Compound  Space group  measured  Functional  Cell volume per atom [A^3/atom]
Ta3NbMn2  P4/mmm, no. 123  -  SevenNet-l3i5 (machine-learned potential)  15.8
Mg2CdSe3  Cc, no. 9  -  MACE-MPA-0+D3(BJ) (machine-learned potential)  26.9
V6CoPd  Pm-3, no. 200  -  DFT (r2SCAN)  13.0
SrCaAg2  P4/mmm  -  DFT (r2SCAN)  27.2
Ga5ScN6  Pmm2, no. 25  -  DFT (PBEsol)  11.8
FePtPdNi  I-4m2  -  EAM (force field)  12.9
Zn2TaN3  Cmc21  -  DFT (PBEsol)  12.4
Ta10CoIr  C2/m, no. 12  -  DFT (r2SCAN)  17.1
LaPbO  P4/nmm, no. 129  -  HISS  24.1
NbSn2  I4/mcm, no. 140  NbSn2 (Fddd): volume = 22.12 Å³/atom (diffraction)  DFT (PBEsol)  21.8
RhMnSe4  P-1, no. 2  -  rev-vdW-DF2  19.6
MgSb2  Cmce, no. 64  -  DFT (PBEsol)  27.9
weberite-type Na2Te2O7  -  -  SevenNet-0 (machine-learned potential)  13.0
Pb4SeS3  Cmmm  -  AM05  26.5
GaFe3N4  P-43m, no. 215  -  DFT (r2SCAN)  10.0
Zr2SiGe  Pmc21  -  PET-OMat-S (machine-learned potential)  18.4